At the DFT (PBEsol) level, NiMo in #187 (cell parameters taken from NiFe) shows a mean nearest-neighbor separation of 2.473 Å and an average distance from the Mo site to its 12 nearest neighbors of 2.477 Å.
At the DFT (PBEsol) level, ordered Ga₀.₅Al₀.₅P in #156 ((112̄0)-plane biaxial strain: -1.2%) (remark: doubtful) shows a me* of 0.29 m_e.
At the DFT (PBEsol) level, TiGeC₂ in #186 (remark: doubtful) shows a me* of 0.45 m_e.
At the DFT-LDA level, AlB₃As₄ in #187 shows a calculated energy gap of 0.5 eV.
At the PET-MAD-S 1.6 (machine-learned potential) level, hcp Ir in P63/mmc (+2% biaxial strain in the (0001) plane) shows a volume per atom of 15 Å³ per atom. Measurements on unstrained Ir (Fm-3m) find a volume of 14.15 Å³/atom (diffraction).
According to DFT (PBE), LiMgAlF₆ in #149 has a me* of 0.56 m_e.
At the PET-MAD-S 1.6 (machine-learned potential) level, ZrMoCS in #187 (P6̄m2 chemical order, 0% hetero-pairs) shows an energy measured from that of the P6̄m2 ordering with an unlike-pair fraction of 100% of -9.901 meV per atom.
According to DFT (PBE), PdMn2 in P-3m1 (remark: not the ground state) has an isotropic aggregate VP of 4.504 km s⁻¹, a S-wave velocity of the polycrystalline material of 2.558 km s⁻¹ and a θD from the mean sound velocity of 345.3 K.
At the DFT-LDA level, Pb2TiTaO6 in P4/mmm shows a density of electronic states g(E) within roughly 0.2 eV on either side of the Fermi level of 0.294 states/eV per atom.
At the r2SCAN+D3(BJ) level, InGa₄AlP₆ in #146 ((0001)-plane biaxial strain: -1%) shows a volume per atom of 21 Å³ per atom.
At the r2SCAN meta-GGA level, monoclinic NiP₂ ((100)-plane biaxial strain: +1.6%) (remark: without LO-TO splitting) shows a highest Γ-point phonon frequency of 445 cm-1.
According to DFT (PBE), LiBiHfZrO₆ in #82 has a heat of formation of -2.6 eV/atom.
At the PBE+D3(BJ) level, SnSe2 in P63/mmc shows a density of electronic states g(E) within roughly 0.2 eV on either side of the Fermi level of 0.403 states/eV per atom and an energy relative to the 1T phase of 195.9 meV per atom.
At the r2SCAN meta-GGA level, a sheet of NbW3S8 (+2.4% uniaxial strain along a shortest lattice vector) shows a density of electronic states g(E) within roughly 0.2 eV on either side of the Fermi level of 0.262 states/eV per atom.
At the DFT (PBE) level, Fe in #225 ((110)-plane biaxial strain: +4.5%) shows a net magnetic moment μ of 2.6 μ_B/atom. Measurements on unstrained Fe (phase not stated) find a saturation moment per atom of 2.2 μB (300 K, bulk value).
According to HSE06 hybrid DFT, Mn₂BiCl in #187 has a calculated Eg (direct) of 0.291 eV and a maximum local spin moment of 4.383 μ_B.
According to DFT (PBEsol), MgCdZn₂O₄ in #46 has a ρ_calc of 5.109 g/cc, a mean nearest-neighbor separation of 1.978 Å, a unit-cell parameter a of 6.618 Å, a lattice parameter b of 7.866 Å and a c of 8.278 Å.
At the DFT (PBEsol) level, Si-III shows a volume per atom of 18 Å³ per atom. Experimentally, it has a volume of 18.26 Å³/atom (diffraction).
At the DFT (PBE) level, Al₃NPAs in #156 (uniaxially strained by -1.5% along [0001]) shows a volume per atom of 18 Å³ per atom.
According to DFT (PBE), Pt in #225 has a density of electronic states g(E) within roughly 0.2 eV on either side of the Fermi level of 1.869 states/eV per atom, an average Fermi velocity of 4.145 10⁵ m/s, a G_VRH of 59.80 GPa, a VRH Young's modulus of 166.2 GPa, an elastic modulus C11 of 313.5 GPa and an elastic modulus C12 of 219.8 GPa. Experiment gives it a shear modulus of 61 GPa (fcc, commercial purity), a Young's modulus of 170 GPa (fcc), a C11 of 347 GPa (fcc) and a C12 of 250.7 GPa (cubic, single crystal).
At the DFT (PBEsol) level, D03-ordered Fe₃Al (cell parameters taken from Fe₃Ga) shows a density of electronic states g(E) within roughly 0.2 eV on either side of the Fermi level of 0.903 states/eV per atom, an average Fermi velocity of 2.522 10⁵ m/s, a spin polarization around the Fermi energy of -48.47 % and a maximum local spin moment of 2.410 μ_B. As measured, unstrained Fe3Al (ordered bcc, Fm-3m) has an ordered moment of 2.14 μB (for Fe, Fe site with eight Fe neighbours).
According to SevenNet-l3i5+D3(BJ) (machine-learned potential), Zn₂Hg₂S₃Se in #25 (uniaxially strained by -1.6% along [100]) has a volume per atom of 23 Å³ per atom.
At the PET-OMat-S (machine-learned potential) level, ScS in Fm-3m (on the lattice of LaS) shows an elastic modulus C11 of 7.01 GPa, an elastic modulus C12 of 11.77 GPa and an elastic modulus C44 of 20.53 GPa.
According to r2SCAN+D3(BJ), Cd₂MgSe₃ in #156 has a volume per atom of 27 Å³ per atom.